{"compound": "In₃Sc₂", "space_group": "#83", "method": "GGA-PBEsol", "C33 [GPa]": 109.3, "C44 [GPa]": 53.37, "VRH Poisson's ratio": 0.250, "longitudinal wave velocity of the polycrystalline aggregate [km/s]": 4.399, "polycrystalline shear wave velocity [km/s]": 2.540, "θ_D^el [K]": 300.0}
{"compound": "tetragonal lanthanum orthovanadate", "space_group": "#141", "system": "vanadium-site iron (Fe_V), 1 in every 6 substituted", "method": "r²SCAN", "calculated largest energy gap near the Fermi level [eV]": 0.881, "calculated energy of the lowest unoccupied state relative to the highest occupied state [eV]": 0.881, "observed": "LaVO4 (P21/c): optical gap 3.4 eV (roughly, from a Tauc plot that assumes an indirect gap, at room temperature, by diffuse reflectance, on a polycrystal)"}
{"compound": "L12 NbRu3", "space_group": "Pm-3m", "system": "In substituting for Nb, 1 in 8", "method": "r²SCAN", "unit-cell parameter a [angstrom]": 3.878, "average bond length at the dopant site (12 nearest neighbors) [angstrom]": 2.774, "change in cell volume per atom [%]": 0.502}
{"compound": "In₃Ni₂", "space_group": "#164", "system": "indium-site tantalum (Ta_In) (6-fold site), 1 in every 18 substituted", "method": "PET-OMAD-S (machine-learned potential)", "ΔE_sub [eV]": 0.73}
{"compound": "LuO₄Y", "space_group": "#8", "system": "(010)-oriented surface, slab thickness = 5.4 Å", "method": "HSE", "calculated energy gap [eV]": 3.42}
{"compound": "AgBa₂In₄Pd₃", "space_group": "#21", "system": "indium-site thallium (Tl_In) (site 2 of 3), 1 in every 12 substituted", "method": "GGA-PBEsol", "ΔE_sub [eV]": 0.40}
{"compound": "GeIO₆Rb", "space_group": "#149", "system": "(11-20)-oriented surface, slab thickness = 5.1 Å", "method": "GGA-PBEsol", "specific surface energy [J m-2]": 0.72}
{"compound": "Ga₄PtRh", "space_group": "#123", "method": "r²SCAN+SOC", "remark": "doubtful", "N(E) within ~0.4 eV of E_F [states/eV per atom]": 0.436}
{"compound": "V6RhSi", "space_group": "Pm-3", "system": "Sn substituting for Si, 1 in 4", "method": "HISS", "N(E) within ~0.4 eV of E_F [states/eV per atom]": 0.657}
{"compound": "Sr6ZnBi2", "space_group": "P-62m", "system": "(10-10) surface, 15.3 Å film", "method": "HSE", "WF [eV]": 2.51}
{"compound": "Co₂IrPt", "space_group": "#166", "system": "(11-20)-oriented surface, slab thickness = 6.6 Å", "method": "SOGGA", "calculated energy gap [eV]": 0.00}
{"compound": "TaW3N4", "space_group": "P-6m2", "method": "GGA-PBEsol", "N(E) within ~0.4 eV of E_F [states/eV per atom]": 0.423}
{"compound": "Al₅NbRu₆", "space_group": "#12", "system": "aluminum-site lead (Pb_Al) (site 3 of 3), 1 in every 10 substituted", "method": "r²SCAN", "unit-cell parameter a [angstrom]": 7.459, "length of lattice vector b [angstrom]": 12.88, "unit cell dimension c [angstrom]": 4.309, "average bond length at the dopant site (8 nearest neighbors) [angstrom]": 2.701, "change in cell volume per atom [%]": 2.745}
{"compound": "BiPd₆Zr", "space_group": "#123", "system": "bismuth-site antimony (Sb_Bi), 1 in every 4 substituted", "method": "r²SCAN+SOC", "remark": "doubtful: it includes the strain energy of another functional's geometry", "ΔE_sub [eV]": -0.72}
{"compound": "Y8SbTe4Se3", "space_group": "R-3m", "method": "HISS", "N(E) within ~0.4 eV of E_F [states/eV per atom]": 0.353}
{"compound": "KSn2I5", "space_group": "Fmmm", "system": "Pb substituting for Sn, 1 in 8", "method": "GGA-PBEsol", "ΔE_sub [eV]": -0.35}